Simulation summary

Task: estimate the MGGAC result for B2AsP (P-4m2, No. 115) (4 + 4 superlattice).
Answer: direction-averaged hole mass m_h (harmonic mean) 0.288 m₀ and median of the optical transition energies 6.770 eV

Q: What does HISS give for ordered Ta0.5Nb0.5S2 (P-3m1, No. 164) (2 + 2 superlattice)?
A: The N(E) within ~0.4 eV of E_F is 0.564 states/eV per atom.

Task: estimate the DFT-PBEsol result for Mo4IrRhCo2 (P4/nmm, No. 129) (2 + 2 superlattice).
Answer: bulk elastic modulus 299 GPa

Q: What does HISS give for Ta3W3Au2 (R-3, No. 148) (2 + 2 superlattice)?
A: The V/N is 16.7 A^3/atom.

Task: estimate the optB86b-vdW+SOC result for VSnO4 (Cmmm, No. 65) (1 + 1 superlattice).
Answer: maximum site-projected spin moment 0.994 μ_B and largest magnitude of the atomic orbital moment μ_L 0.031 μ_B

Task: estimate the hybrid DFT (HSE06) result for Cs2HfF4Br2 (C2/m, No. 12) (remark: doubtful: it relaxed to a cell whose proportions differ from the given one's by over 8%).
Answer: theoretical energy gap 6.14 eV

Task: estimate the M06-SX result for PrSCl (P4/nmm, No. 129).
Answer: theoretical energy gap 1.89 eV

Q: What does DFT-PBEsol give for La2Lu2Si2O (I4/mmm, No. 139)?
A: The heat of formation is -1.38 eV per atom.

Task: estimate the vdW-DF3-opt1 result for C15 NbCr2.
Answer: V/N 13.6 A^3/atom
In experiments on it, the volume is 14.13 Å³/atom (diffraction).

Task: estimate the hybrid DFT (HSE06) result for In3Ga3P4As2 (C222, No. 21) (2 + 2 superlattice).
Answer: Ga–neighbour distance averaged over the 4 closest atoms 2.429 Å

Task: estimate the DFT-PBEsol result for CsRb3Pt2Bi4 (Amm2, No. 38).
Answer: heat of formation -0.33 eV per atom

Task: estimate the DFT (LDA) result for AlSb (P42/mnm, No. 136).
Answer: heat of formation -0.08 eV per atom
Measurements on AlSb (F-43m) find a formation enthalpy of -50.4 kJ/mol (298 K).

Task: estimate the DFT (r2SCAN) result for Mg4ZnHgAs4 (P3m1, No. 156) (1 + 1 superlattice).
Answer: energy at which optical absorption first reaches 10 per micrometre 1.732 eV, reflectance R at λ = 589 nm 41.56 %, index of refraction n for 589 nm light 4.291, optical extinction coefficient at a wavelength of 589 nm 1.173, index of refraction n for 193 nm light 1.131 and optical extinction coefficient at a wavelength of 193 nm 2.549

Task: estimate the SevenNet-0 (machine-learned potential) result for MgTiO3 (Cmcm, No. 63).
Answer: V/N 9.9 A^3/atom
In experiments on MgTiO3 (R-3), the volume is 10.26 Å³/atom (diffraction).

Q: What does MS2 give for Sn2Sb2O4ICl (Amm2, No. 38)?
A: The theoretical energy gap is 1.23 eV.

Task: estimate the PBEsol+DMFT result for L12 TiZn3 (Pm-3m).
Answer: largest persistent d-electron local moment in the paramagnet 0.483 μ_B, max. d-shell μ_inst 1.841 μ_B and quasiparticle mass renormalization 1.329

Q: What does DFT (LDA) give for L12 TiPd3 (Pm-3m, No. 221)?
A: The theoretical energy gap is 0.00 eV.

Task: estimate the DFT (r2SCAN) result for LiLa2AuO2Te2 (P-4m2, No. 115).
Answer: theoretical energy gap 1.53 eV

Task: estimate the HISS result for TaN (P63/mmc).
Answer: V/N 10.4 A^3/atom
Experiment gives TaN (P63/mmc) a volume of 9.89 Å³/atom (diffraction).

Q: What does DFT (r2SCAN) give for HgCu2SbSe2S2 (Fmm2) (1 + 1 superlattice)?
A: The density ρ is 5.892 g/cm3, the average nearest-neighbor distance is 2.399 Å, the unit cell dimension a is 8.038 Å, the cell length b is 8.257 Å, the unit cell dimension c is 11.40 Å and the S–neighbour distance averaged over the 4 closest atoms is 2.438 Å.

Q: What does DFT (r2SCAN) give for V2CSn MAX phase?
A: The heat of formation is -0.41 eV per atom.

Q: What does DFT-PBEsol give for MgMnMo2O8 (P2, No. 3) (1 + 1 superlattice)?
A: The V/N is 10.8 A^3/atom.

Task: estimate the DFT (r2SCAN) result for NbMoWAl (P4/mmm, No. 123) (2 + 2 superlattice) (remark: doubtful: the k-mesh, or the interpolation on it, may be too coarse).
Answer: average nearest-neighbor distance 2.758 Å, unit cell dimension a 4.303 Å, unit cell dimension c 13.84 Å, W–neighbour distance averaged over the 14 closest atoms 2.946 Å and Mo–neighbour distance averaged over the 14 closest atoms 2.936 Å

Task: estimate the PET-OMAD-S+D3(BJ) (machine-learned potential) result for SrCaMo2O8 (P-1, No. 2) (2 + 2 superlattice).
Answer: G_H 35.38 GPa, VRH Young's modulus 92.54 GPa, VRH Poisson's ratio 0.308, speed of sound (longitudinal, polycrystalline) 5.204 km/s, polycrystalline transverse sound velocity 2.743 km/s and θ_D^el 386.6 K

Q: What does rev-vdW-DF2 give for MnCrS4 (P-3m1, No. 164) (2 + 2 superlattice)?
A: The net magnetic moment μ is 0.17 Bohr magnetons per atom.

Task: estimate the HLE17 result for SrMgNi2Si2 (P-3m1, No. 164).
Answer: N(E) within ~0.4 eV of E_F 0.439 states/eV per atom

Q: What does HSEsol give for IrPtSi2 (P21/c, No. 14) (2 + 2 superlattice)?
A: The theoretical energy gap is 0.00 eV.

Task: estimate the PBEsol+SOC result for Co2ZnSi (P4/mmm, No. 123).
Answer: theoretical energy gap 0.00 eV

Q: What does DFT-PBEsol give for Cu2Zn2Ge (P-3m1, No. 164)?
A: The bulk elastic modulus is 110 GPa.

Task: estimate the rev-vdW-DF2 result for a two-dimensional (2D) nanosheet of TaS2 (two layers, turned 180°, S over Ta).
Answer: work function Φ 6.15 eV

Task: estimate the BEEF-vdW result for V2InC (P63/mmc, No. 194).
Answer: V/N 13.5 A^3/atom

Q: What does vdW-DF2 give for a two-dimensional (2D) nanosheet of NiTe (two layers, turned 180°, Te over Ni)?
A: The N(E) within ~0.2 eV of E_F is 1.023 states/eV per atom and the bilayer E_bind per unit area is 0.348 J m-2.